[PET-OMat-S (machine-learned potential)] CSi (P42/mnm, tetragonal): mean lattice thermal conductivity at 300 K = 344.4 W/(m K), lattice thermal conductivity across the c axis at 300 K = 288.1 W/(m K), lattice thermal conductivity along the c axis at 300 K = 456.9 W/(m K), mean lattice thermal conductivity at 300 K with a single isotope of each element = 375.5 W/(m K) [measured: CSi (4H, P63mc): thermal conductivity = 4.9 W/(cm K) (very high purity, lightly n-type); CSi (6H, P63mc): thermal conductivity = 273 W/(m K) (single crystal, along c, 300 K, semi-insulating); CSi (α, P63mc): thermal conductivity = 490 W/(m K) (in the basal plane)]
[PBEsol] AlAuNiTi (F-43m, cubic): density of states within about 0.2 eV of the Fermi level = 0.648 states/eV per atom, mean Fermi velocity = 3.716 10⁵ m/s, shear modulus (Hill average) = 25.69 GPa, Young's modulus (Hill average) = 73.32 GPa, elastic constant C11 = 174.5 GPa, elastic constant C12 = 164.2 GPa
[PET-MAD-S 1.6+D3(BJ) (machine-learned potential)] GeAsSe (Pnna), -3% biaxial strain in the (001) plane: volume = 24.8 Å³ per atom [measured: unstrained GeAsSe (Pnna): volume = 24.94 Å³/atom (diffraction)]
[PBEsol] VZn (P21/m) (remark: without LO-TO splitting): top optical phonon = 288 cm⁻¹
[HSE06] OTa6 (C2/m, monoclinic): volume = 16.2 Å³ per atom
[TM] C4HfSiTi2 (P3m1, trigonal): calculated band gap = 0.67 eV
[PET-MAD-S 1.6 (machine-learned potential)] V2W3N5 (P-6m2): elastic constant C44 = 134.2 GPa, Poisson's ratio (Hill average) = 0.276, longitudinal speed of sound in a polycrystal = 6.526 km/s, transverse speed of sound in a polycrystal = 3.632 km/s, elastic Debye temperature = 567.4 K
[RPA@PBEsol] FeGa2 (Fm-3m, cubic) (remark: not the ground state; doubtful: it includes the strain energy of another functional's geometry): energy of formation = 0.10 eV per atom
[PBEsol] Pb2Hg2Se3Te (R3m) (remark: without LO-TO splitting): top optical phonon = 167 cm⁻¹
[SevenNet-0 (machine-learned potential)] TaIr7 (Fm-3m): shear modulus (Hill average) = 62.93 GPa, Young's modulus (Hill average) = 177.3 GPa, elastic constant C11 = 381.1 GPa, elastic constant C12 = 295.8 GPa, elastic constant C44 = 81.65 GPa, Poisson's ratio (Hill average) = 0.409
[r²SCAN] AsHf2Mg2P3 (Pm, monoclinic): volume = 19.2 Å³ per atom
[PET-OMat-S (machine-learned potential)] Ce3Na2RbS6 (C2/m, monoclinic): energy of formation = -1.74 eV per atom
[HSE06+BSE] Ca2F3H3O3Zn (Cm, monoclinic): binding energy of the lowest direct exciton = 1.226 eV, energy of the lowest bright exciton = 4.909 eV, refractive index at 589 nm with excitons = 1.592
[PBEsol] AlBN2 (P-4m2, tetragonal): lowest optical phonon at the zone centre (negative if imaginary) = 230.7 cm⁻¹, mean lattice thermal conductivity at 300 K = 129.5 W/(m K), lattice thermal conductivity across the c axis at 300 K = 150.1 W/(m K), lattice thermal conductivity along the c axis at 300 K = 88.35 W/(m K), mean lattice thermal conductivity at 300 K with a single isotope of each element = 132.9 W/(m K)
[r²SCAN] Ba2HfMnO6 (Fm-3m, cubic) (remark: not the ground state): net moment = 0.30 μB per atom
[AM05] Al3GaN4 (P-4m2, tetragonal), -1.2% biaxial strain in the (001) plane: calculated band gap = 3.04 eV [measured: Al3GaN4 (alloy, P63mc): band gap = 5.2 eV (film, doped, 295 K, photoluminescence)]
[optB86b-vdW+U+SOC] GdVO4 (P4/nbm), -1% uniaxial strain along [110]: net moment = 1.16 μB per atom
[PBEsol] As2AuBa2Cu (Amm2, orthorhombic): volume = 25.5 Å³ per atom
[Stillinger-Weber (force field)] 8H-SZn, -3.6% biaxial strain in the (10-10) plane: energy relative to the unstrained cell = 21.96 meV/atom, mean in-plane stress, positive in tension = -5.840 GPa
[PBEsol] Mg5SeZn (P4/mmm, tetragonal): energy of formation = -0.16 eV per atom
[PBEsol+D3(BJ)] fluorite-type SrCl2 (Fm-3m), -1.6% uniaxial strain along [110] (remark: without LO-TO splitting): top optical phonon = 194 cm⁻¹
[HSE06] La2Sn2S3OCl2 (Pm): mean electron mass = 0.46 electron masses
[LDA] CrRuTa2 (Fm-3m, cubic), on the lattice of Ta2WRu: net moment = 0.00 μB per atom
[HSE06] Si6TaTiZr (P2, monoclinic): calculated band gap = 0.00 eV
[HSE06] CuHg2InTe4 (Cm): calculated band gap = 0.46 eV
[HSE06] Ti2ZnGa (P4/mmm): elastic constant C13 = 95.78 GPa, elastic constant C33 = 162.7 GPa, elastic constant C44 = 106.5 GPa, Poisson's ratio (Hill average) = 0.287, longitudinal speed of sound in a polycrystal = 5.676 km/s, transverse speed of sound in a polycrystal = 3.103 km/s
[PBEsol] FrScSe2 (R-3m, rhombohedral): static permittivity = 16.7
[MACE-MPA-0 (machine-learned potential)] Ag2CuNi9 (C2/m, monoclinic): shear modulus (Hill average) = 70.50 GPa, Young's modulus (Hill average) = 186.5 GPa, highest zone-centre vibration of the computed cell = 268.0 cm⁻¹, energy of mixing from Ni3Cu and Ni3Ag in the R-3m structure = 6.220 meV/atom, Poisson's ratio (Hill average) = 0.323, longitudinal speed of sound in a polycrystal = 5.424 km/s
[BLYP] AuCa2NPt (P4/mmm, tetragonal): volume = 20.6 Å³ per atom
[PBEsol] TiTaWAg (P4mm): density of states within about 0.2 eV of the Fermi level = 0.962 states/eV per atom, mean Fermi velocity = 3.339 10⁵ m/s, shear modulus (Hill average) = 51.40 GPa, Young's modulus (Hill average) = 140.6 GPa, elastic constant C11 = 262.9 GPa, elastic constant C12 = 169.1 GPa
[GW (G0W0 from r2SCAN)] Li2SrSe2 (P-3m1): calculated band gap = 4.63 eV
[PBEsol+DMFT] CrC (Cmcm), on the lattice of CrB: calculated band gap = 0.00 eV